zinc titanium nitride (ZnTi5N6) in C2/m, monoclinic; DFT (r2SCAN); formation energy from the elements -1.61 eV/atom
Sc2Zr3C4 in C2/m; DFT (r2SCAN); formation energy from the elements -0.84 eV/atom
PbSb2O6-type CaSb2O6; DFT (r2SCAN); formation energy from the elements -2.06 eV/atom
orthorhombic MgSiN2; r²SCAN+rVV10; formation energy from the elements -1.43 eV/atom
O3-NaCrO2; DFT (r2SCAN); formation energy from the elements -2.29 eV/atom; vs experimental value: formation enthalpy = -876.5 kJ/mol (298 K, Kubaschewski's thermochemical tables)
Ag2CdSnSe3S in Cm, monoclinic; DFT (r2SCAN); formation energy from the elements -0.42 eV/atom
rubidium thallium telluride (Rb2Tl12Te7) in P-6, hexagonal; hybrid DFT (HSE06); formation energy from the elements -0.41 eV/atom
Ba3Fe2Ge4O14 in C2, monoclinic; r²SCAN+U; formation energy from the elements -2.31 eV/atom
Cs2GeTe3O12 in R-3m; DFT (r2SCAN); formation energy from the elements -1.43 eV/atom
Tm2GaGe in P21/m; DFT (r2SCAN); formation energy from the elements -0.89 eV/atom
manganese gallium silicide (Mn5Ga2Si) in Cmcm, orthorhombic; DFT (r2SCAN); formation energy from the elements -0.23 eV/atom
scandium titanium nitride (Sc2TiN3) in I4/mmm, tetragonal; r²SCAN+rVV10; formation energy from the elements -2.16 eV/atom
intermetallic GdPt2In7 in I4/mmm, tetragonal; DFT (r2SCAN); formation energy from the elements -0.59 eV/atom
magnesium aluminum telluride (Mg2Al2Te5) in P-3m1, trigonal; r²SCAN+rVV10; formation energy from the elements -0.73 eV/atom
CsCuZrS3 in Cmcm; r²SCAN+rVV10; formation energy from the elements -1.53 eV/atom
Ge; hybrid DFT (HSE06); formation energy from the elements 0.00 eV/atom